DFT results

Within r2SCAN, the (116) surface of V<sub>2</sub>Ru (space group I4/mmm, tetragonal) is found to have a WF of 4.07 eV. Within RPBE, the (100) surface of Cu<sub>2</sub>SnSeS<sub>2</sub> (space group Cmc2<sub>1</sub>, orthorhombic) (remark: relaxed again to a volume 9% larger than its try's) is found to have an energy of hydrogen adsorption with the revised Perdew–Burke–Ernzerhof (RPBE) functional of 0.09 eV. Within r2SCAN, the (103) surface of Fe<sub>7</sub>Ni<sub>3</sub> (space group P4/mmm, tetragonal) is found to have a WF of 4.48 eV. An interstitial H atom (H<sub>i</sub>) in Ti<sub>2</sub>CN (space group R-3m, rhombohedral) was studied in r2SCAN, where its binding energy of a single interstitial H atom equals -1.58 eV, its effective volume of one added hydrogen atom equals 2.8 Å3 and its change in total cell magnetisation on addition of one hydrogen atom equals 0.00 μB. Nb<sub>2</sub>BS MAX phase was studied in r2SCAN, where its G equals 126 GPa and its Young's modulus equals 309 GPa. AgCuZnSiTe<sub>4</sub> (space group I-4, tetragonal) (temperature: 300, doping: 20) was studied in scattering in proportion to the density of states in r2SCAN with spin-orbit coupling, where its thermopower at 300 K for electron doping of 10²⁰ cm⁻³ in the DOS scattering model equals -25 μV K⁻¹ and its thermoelectric power for 10²⁰ holes/cm³ at 300 K in the DOS scattering model equals 47 μV K⁻¹. Within r2SCAN+rVV10, Sb<sub>2</sub>O<sub>2</sub>(SeO<sub>3</sub>) (space group Aem2, orthorhombic) is found to have a ΔH<sub>f</sub> of -1.19 eV per atom. Within G0W0 with the Bethe-Salpeter equation (from r2SCAN), wolframite-type MgWO4 (space group P2/c) is found to have a computed E<sub>g</sub>^opt (G0W0+BSE) of 4.32 eV, a lowest direct exciton energy (G0W0+BSE) of 4.35 eV and a computed exciton binding energy E<sub>b</sub> accounted for in the optical band gap of 1.08 eV. When MgWO4 (P2/c) is measured, the band gap is 4.95 eV (77 K, excitation threshold of thermally stimulated luminescence). Ni5GeO4(BO3)2 (space group Pnma) was studied in r2SCAN+U, where its magnetization M equals 0.00 μB per atom. Within HSE06, Ge<sub>2</sub>P<sub>2</sub>S<sub>6</sub> (space group R-3, rhombohedral) is found to have a computed minimum direct band gap of 2.44 eV. Fe31Ga (space group Fm-3m) was studied in r2SCAN, where its bulk modulus B<sub>0</sub> equals 179 GPa. BeGeAs2 (space group I-42d) was studied in r2SCAN, where its ΔH<sub>f</sub> equals -0.24 eV per atom.